First-principles data

Crystal, Symmetry, Case, Functional, Remark, Result, experimental value
Fe2CoPd3, P2/m, -, HSE06 hybrid DFT, -, D(E) averaged from about 0.2 eV below to about 0.2 eV above EF 0.278 states/eV per atom; spin polarization around the Fermi energy -33.08 %; max. atomic spin moment ms 3.547 Bohr magnetons, -
Pt6AuSb, Fm-3m, -, HISS, -, D(E) averaged from about 0.2 eV below to about 0.2 eV above EF 0.533 states/eV per atom, -
LaGa2, P6/mmm, -, r2SCAN meta-GGA, -, "D(E) averaged from about 0.2 eV below to about 0.2 eV above EF 0.457 states/eV per atom; mean carrier speed at the Fermi energy 5.207 10⁵ m/s; direction-averaged Drude plasma frequency 3.845 eV; ωp (basal plane) 4.077 eV; ωp ∥ c 3.333 eV; bulk resistivity × MFP, directional mean 18.70 10⁻¹⁶ Ω m²", -
Pt7Sb, Fm-3m, -, DFT-LDA, -, D(E) averaged from about 0.2 eV below to about 0.2 eV above EF 1.078 states/eV per atom, -
CuRh2Zn, I-4m2, using the IrRh2Zn cell parameters, HSE06 hybrid DFT, -, D(E) averaged from about 0.2 eV below to about 0.2 eV above EF 0.295 states/eV per atom; spin polarization around the Fermi energy -1.94 %; max. atomic spin moment ms 0.701 Bohr magnetons, -
RuB, P6_3/mmc, -, AM05, -, D(E) averaged from about 0.2 eV below to about 0.2 eV above EF 0.813 states/eV per atom; mean carrier speed at the Fermi energy 3.676 10⁵ m/s, -
Ta3TiRh4, I4/mmm, -, r2SCAN meta-GGA, -, D(E) averaged from about 0.2 eV below to about 0.2 eV above EF 0.848 states/eV per atom, -
L12 Ni3Co, -, "biaxial ε∥ = +1.6%, (001) plane", HSE06 hybrid DFT, "doubtful: the cells may be in different spin or electronic states, so their differences needn't come from the stated change", "D(E) averaged from about 0.2 eV below to about 0.2 eV above EF 0.326 states/eV per atom; spin polarization around the Fermi energy -41.23 %; max. atomic spin moment ms 2.335 Bohr magnetons; strain energy 47.08 meV atom⁻¹; average in-plane normal stress (+ tensile, − compressive) -2.144 GPa", "unstrained Ni3Co (alloy, Fm-3m): ordered moment 1.9 μB (for Co, neutron diffuse scattering)"